Simulation summary

GFN1-xTB (tight binding) predicts that ordered W0.5Mo0.5S1.5Se0.5 [Pm] has a volume of 17.8 Å³ per atom.
SevenNet-0 (machine-learned potential) gives CsCl-type LaIn a volume of 31.0 Å³ per atom.
DFT (PBEsol) predicts that Ag3CuAu2Sn2 [Pm] has a volume of 17.6 Å³ per atom.
MS2 gives B2 nickel monoaluminide ((110) biaxial strain, ε = -3%) a volume of 11.2 Å³ per atom. In the lab, unstrained NiAl (Pm-3m) shows a volume of 11.96 Å³/atom (diffraction).
DFT (PBE) gives CoPd3GeSi3 [Pm] a volume of 14.6 Å³ per atom.
DFT (PBE) gives PtPdRu2Si4 [Pm] a volume of 14.3 Å³ per atom.
DFT (PBEsol) predicts that Si7Ge [P-43m] has a volume of 20.4 Å³ per atom.
PET-MAD-S 1.6 (machine-learned potential) predicts that W2CuAl5 [P4/mmm] has a volume of 14.5 Å³ per atom.
GFN1-xTB (tight binding) predicts that ordered In0.25Al0.75P0.5As0.5 [Pm] ((001) biaxial strain, ε = +0.8%) has a volume of 22.8 Å³ per atom.
DFT (PBEsol) predicts that V2SiN [P4/mmm] (remark: not the ground state) has a volume of 11.4 Å³ per atom.
rev-vdW-DF2 gives ZrSeTe [P6_3mc] a volume of 28.0 Å³ per atom.
DFT (PBEsol) predicts that ordered Sn0.125Si0.875 [P3m1] ((0001) biaxial strain, ε = -1%) has a volume of 21.3 Å³ per atom.